Computed values

formula, symmetry, system, functional, remark, result, experiment
rocksalt hafnium carbide, #225, -, DFT (r2SCAN), -, density of states N(E) averaged over approximately EF ± 0.4 eV 0.121 states/eV per atom, -
Ta3TiC4, Pm-3m, -, DFT (r2SCAN), -, density of states N(E) averaged over approximately EF ± 0.4 eV 0.292 states/eV per atom, -
AgCu2Sn, -, "thin (100)-oriented layer, about 9 Å thick, orientation given in the ordered crystal's axes, with aluminum in place of the outermost tin", DFT (r2SCAN), -, WF 4.6 eV, -
Y2Ni2BiSb, R3m, -, DFT (r2SCAN), -, mh* (harmonic average over directions) 0.195 m_0, -
KSbSe2 (0 0 1), #13, 6.3-Å-thick slab, DFT (PBE), -, calculated band gap Eg 1.1 eV, -
rutile VO2, P42/mnm, "(001) surface, 5.6 Å film", DFT (LDA), -, surface energy 1.6 J/m², -
zincblende zinc sulfide, -, -, DFT (PBE), -, calculated minimum direct energy gap 2.019 eV, "band gap = 3.7 eV (295 K, optical transmission)"
AlGaH6, Imma, -, DFT (r2SCAN), -, calculated band gap Eg 1.6 eV, -
mitrofanovite Pt3Te4 (10-11), -, 6.9-Å-thick slab, DFT (PBE), -, WF 4.7 eV, -
EuRu4P12, #204, "rhodium-for-ruthenium substitution, 1 of 8 replaced", DFT (LDA), doubtful, density of states N(E) averaged over approximately EF ± 0.4 eV 0.310 states/eV per atom; electron spin polarization in an energy window around EF 58.20 %, -
Ba2LaCu2TaO8, #123, "neutral oxygen-site vacancy (next to 2 Ta), 28-atom simulation cell", DFT (r2SCAN), -, mean outward NN displacement Δr around the defect 0.099 Å; maximum host-atom displacement 0.502 Å, -
MoRuGe2 (1 0 0), #4, 14.7-Å-thick slab, DFT (r2SCAN), -, WF 4.6 eV, -
MoReSn2S8, P3m1, "neutral Sn vacancy (site 1 of 2), 36-atom cell, from the pure elements", PET-OMAD-S (machine-learned potential), doubtful: it includes the strain energy of another functional's geometry, energy of formation 3.6 eV, -
AuCuSn8, #21, -, DFT (PBE), -, E_f 0.0 eV per atom, -
TiSi6C7, #160, "aluminum-for-silicon substitution (site 6 of 6), with 5.56% aluminum", DFT (PBE), doubtful, net spin magnetic moment per cell 0.150 μ_B; maximum local spin moment 0.018 μ_B, -
ordered Hf3Sn0.5Si0.5O8, #12, -, TPSS, doubtful: it includes the strain energy of another functional's geometry, mixing enthalpy with respect to C2/m Hf3SiO8 and C2/m Hf3SnO8 21.29 meV/atom, -